First-principles data

Experiment gives Ti (P63/mmc) a volume of 17.66 Å³/atom (diffraction). Within r2SCAN, α-titanium (No. 194) is found to have a volume per atom of 17.3 Å^3/atom.